When La2In2N3F3 [No. 6] (at the lattice parameters of La2Y2N3F3) is calculated with r²SCAN, the avg. NN distance rNN is 2.279 Å and the average distance from the In site to the atoms in its nearest-neighbour shell is 2.495 Å.
We ran PET-OMat-S+D3(BJ) (machine-learned potential) on In6As5N [No. 157] and found that its E_f is -0.10 eV per atom.
We ran LDA+U on marcasite-type iron diselenide [No. 58] ((010) in-plane biaxial strain of +1%) (remark: without LO-TO splitting) and found that its top zone-centre optical mode is 337 1/cm.
When NbW3S7Se [No. 156] (-0.8% uniaxial deformation along [11-20]) is calculated with optB88-vdW, the DOS within ~0.4 eV of EF is 0.204 states/eV per atom.
When CuIn2 [R3m] is calculated with GGA-PBEsol (remark: doubtful: it includes the strain energy of another functional's geometry), the E_f is 0.20 eV per atom.
We ran SevenNet-0 (machine-learned potential) on CoRh [No. 187] and found that its VRH shear modulus G is 57.48 GPa, its VRH-averaged elastic modulus E is 151.4 GPa, its elastic stiffness coefficient c11 is 212.8 GPa, its elastic stiffness coefficient c12 is 118.4 GPa, its elastic stiffness coefficient c13 is 71.39 GPa and its elastic stiffness coefficient c33 is 294.9 GPa.
When Ba2RuPbO6 [No. 123] is calculated with GGA-PBE, the largest on-site spin moment is 1.808 μ_B.
We ran r²SCAN on ordered Ge0.875Si0.125 [No. 38] ([001], [100] shear strain component = +2.25%) (remark: without LO-TO splitting) and found that its top zone-centre optical mode is 399 1/cm.
We ran HSE03 on ScAl3O6 [R3] and found that its calculated minimum vertical band gap is 6.951 eV.
We ran SCAN on InGa3P4 [P-4m2] and found that its E_f is -0.41 eV per atom.
When NdZn2Si2 [I4/mmm] (at 4 GPa) is calculated with GGA-PBEsol, the relative volume change is -4.040 %.
When a sheet of Sb2Se2Te (-3% biaxial strain in its plane) is calculated with HSE06@PBE, the electron affinity (EA) is 4.06 eV.
We ran MACE-MPA-0 (machine-learned potential) on NaPb3 [No. 123] (remark: doubtful) and found that its mean atomic volume is 29.8 Å^3/atom. Experiment gives NaPb3 (Pm-3m) a volume of 28.93 Å³/atom (diffraction).
We ran PET-OMat-S+D3(BJ) (machine-learned potential) on HfSSe [No. 10] (+0.5% uniaxial deformation along [001]) and found that its min. optical phonon freq. at Γ (imag. as negative) is 60.85 1/cm.
We ran LDA on fluorite-type lanthanum dihydride and found that its DOS within ~0.2 eV of EF is 0.314 states/eV per atom and its mean Fermi speed is 5.120 10⁵ m/s.
We ran GGA-PBEsol on ZrHf2C2N [No. 156] and found that its ρλ figure of merit for c-axis transport is 22.01 10⁻¹⁶ Ω m².